Computed values

We ran HSE06@PBE on the AlGaO3(0001) surface [R-3, No. 148] (8.9 Å film) and found that its calculated minimum direct band gap is 5.237 eV. In the lab, AlGaO3 (alloy, R-3c) shows a band gap of 6.45 eV (film, XPS energy-loss onset). We ran HSE03 on cotunnite-type BaF2 and found that its calculated minimum direct band gap is 8.699 eV. Measurements on BaF2 (Fm-3m) find a smallest direct gap of 11.0 eV (far-UV reflectance). We ran PBE on C2GeSi3 [Cc, No. 9] (remark: doubtful: the gap is so narrow that the bands may be crossed or inverted) and found that its calculated minimum direct band gap is 0.091 eV. We ran WC on TiO2 [Pnma] and found that its calculated minimum direct band gap is 3.240 eV. Experimentally, TiO2 (anatase, I41/amd) has a smallest direct gap of 3.5 eV. We ran HSE06 on a film, in (111) orientation, of Cl6Cs2Ge (about 11 Å thick) and found that its calculated minimum direct band gap is 3.656 eV. When a 2D sheet of MoS4Se2W2 [Cm, No. 8] (2 layers) is calculated with rev-vdW-DF2, the calculated minimum direct band gap is 1.388 eV. When a 2D sheet of Bi2SeTe2 [R3m, No. 160] (1 layer) is calculated with LDA, the calculated minimum direct band gap is 1.220 eV. Experiment gives Bi2SeTe2 (R-3m) a band gap of 0.3 eV (n-type). We ran HSE06@PBE on a film, in (10-10) orientation, of BaCl2 (about 14 Å thick, with Br for the outermost Cl) and found that its calculated minimum direct band gap is 5.797 eV.